Computed values

crystal; space group; system; experiment; theory; remark; result
AuGaSe2; Ibam; -; -; HSE06+D3; -; "theoretical smallest valence-to-conduction band gap at the same k-point 1.566 eV; orientationally averaged effective hole mass (harmonic average) 0.341 mₑ"
HfTiMoPd; P4mm; +3.6% biaxial strain in the (001) plane; -; DFT-r2SCAN; -; "density of electronic states g(E) within roughly 0.2 eV on either side of the Fermi level 0.724 states/eV per atom; average band velocity magnitude at EF 3.779 10⁵ m/s; strain energy 40.44 meV per atom; direction-averaged in-plane stress σip (positive for tension) 10.22 GPa"
ZrTeSe; P-3m1, no. 164; at the lattice parameters of PdTeSe; -; rMS-RPBEl; -; density of electronic states g(E) within roughly 0.4 eV on either side of the Fermi level 0.358 states/eV per atom
ZnHg4Se2Te3; I-4m2, no. 119; -; -; SG4; -; "arithmetic mean of the Voigt and Reuss shear moduli 14.80 GPa; Young's modulus E in the Hill approximation 40.13 GPa; elastic constant C11 71.40 GPa; elastic constant C12 27.45 GPa; elastic constant C13 40.56 GPa; elastic constant C33 57.92 GPa"
Mg3Cd3S4Se2; P3m1, no. 156; -1.5% (0001) biaxial strain; -; DFT-HSE06; -; relative change in the (0001) interplanar spacing 1.322 %
Cd3Be2Te5 (cadmium beryllium telluride); R3m, no. 160; -; -; DFT-r2SCAN; -; "mass density 5.481 g/cm^3; mean nearest-neighbour distance 2.626 Å; lattice parameter a 4.366 Å; lattice constant c 54.69 Å; Be-site bond length averaged over the 4 nearest neighbours 2.574 Å"
Au2SO3; P21/c; -; -; SevenNet-0 (machine-learned potential); doubtful: it relaxed to a cell whose proportions differ from the given one's by over 8%; compression modulus 9 GPa
Ag3AlF8 (silver aluminum fluoride); C222, no. 21; ε_[100] = +1%, uniaxial; -; DFT-PBEsol; -; "density of electronic states g(E) within roughly 0.4 eV on either side of the Fermi level 0.510 states/eV per atom; strain energy -0.010 meV per atom; uniaxial stress (+ tensile, − compressive) 0.263 GPa"
Pd-Cu compound Pd5Cu; P4/mmm, no. 123; -; -; MACE-MPA-0 (machine-learned potential); -; average volume per atom 15.0 Å^3/atom
BaFe2SnO6 (barium iron tin oxide); P4/mmm, no. 123; -; -; MACE-MPA-0 (machine-learned potential); -; average volume per atom 12.5 Å^3/atom
triclinic cupric tungstate; P-1, no. 2; ε_[001] = +3%, uniaxial; unstrained CuWO4 (P-1): volume = 11.10 Å³/atom (diffraction); DFT-r2SCAN; -; average volume per atom 11.3 Å^3/atom
LuMn2Ge2; I4/mmm; -; -; DFT-PBEsol; -; theoretical E_gap 0.00 eV